Computed values

| compound | symmetry | case | method | remark | result | experiment |
|---|---|---|---|---|---|---|
| Zn3Mo2O9 | P2_1/m | vanadium substitutional on Zn (site 2 of 3), substitution level 1/6 | DFT-PBEsol | doubtful: two programs disagree under PBEsol | largest on-site spin moment 2.014 μB | - |
| HgSbTeI (010) | Cm | t_film = 4.2 Å | rVV10 | - | CBM depth below vacuum 3.64 eV | - |
| Nb5Mn4Ru (110) | P4/mmm | t_film = 6.5 Å | HISS | - | N(E) within ~0.2 eV of EF 0.394 states/eV per atom; spin polarization near EF -8.91 %; largest on-site spin moment 3.722 μB | - |
| ZnTa2O6 | C2 | - | DFT-PBEsol | - | 193 nm extinction coefficient 1.500; polarization-averaged long-wavelength refractive index 2.139 | - |
| AgCuAl6 | Fm-3m | neutral Cu_{Al}, 32-atom simulation cell | DFT-r2SCAN | - | mean radial shift ⟨Δr⟩ of the defect's first neighbours (negative if inward) -0.047 angstrom; maximum host-atom displacement 0.079 angstrom | - |
| NiCu6Zn | P4/mmm | neutral Ni_{Zn}, 32-atom supercell, referenced to the pure elements | DFT-PBEsol | - | defect formation energy 0.29 eV | - |
| TiCu2Al | Fm-3m | W substituting for Cu, 1 in 16 | DFT-HSE06 | - | N(E) within ~0.4 eV of EF 0.310 states/eV per atom | - |
| SnBiSbTe4 | P2/m | two-dimensional crystal, 1L | HISS | - | CBM depth below vacuum 4.19 eV | - |
| LaAuZn2Si | Imm2 | (100) surface, 12.7 Å film | WC | doubtful: it includes the strain energy of another functional's geometry | specific surface energy 1.54 J/m2 | - |
| Sr2In2Bi2As | C2/m | neutral V_{In}, 28-atom supercell, referenced to the pure elements | DFT-HSE06 | doubtful: it includes the strain energy of another functional's geometry | defect formation energy 0.77 eV | - |
| KTaO3 | Pm-3m | neutral H_{i}, 40-atom simulation cell | DFT-HSE06 | - | theoretical maximum gap around the Fermi energy 3.469 eV; theoretical HOMO-LUMO energy gap ΔEHL 0.000 eV | undoped KTaO3 (Pm-3m): band gap = 3.5 eV (powder, diffuse reflectance) |
| Zn5SeTe4 | I-4m2 | (100) surface, 6.4 Å film | DFT-HSE06 | - | ionization potential (IP) 5.75 eV | - |
| SrNb5O8 | P4/m | neutral O vacancy (site 1 of 2), 28-atom cell | DFT-HSE06 | - | N(E) within ~0.4 eV of EF 0.155 states/eV per atom | - |
| CsLiHgF6 (11-20) | P312 | t_film = 8.2 Å | PET-MAD-S 1.6 (machine-learned potential) | doubtful: the cells may differ in a second way, such as a distortion that only some of them made, so their differences needn't come from the stated change | specific surface energy 0.30 J/m2 | - |
| Sr8Ca | I4/mmm | (101) surface, 10.6 Å film | DFT-PBEsol | - | theoretical band-gap energy 0.00 eV | - |
| Sc4ZrNi5 | P4/mmm | (110) surface, 6.6 Å film | DFT-PBEsol | - | workfunction 3.62 eV | - |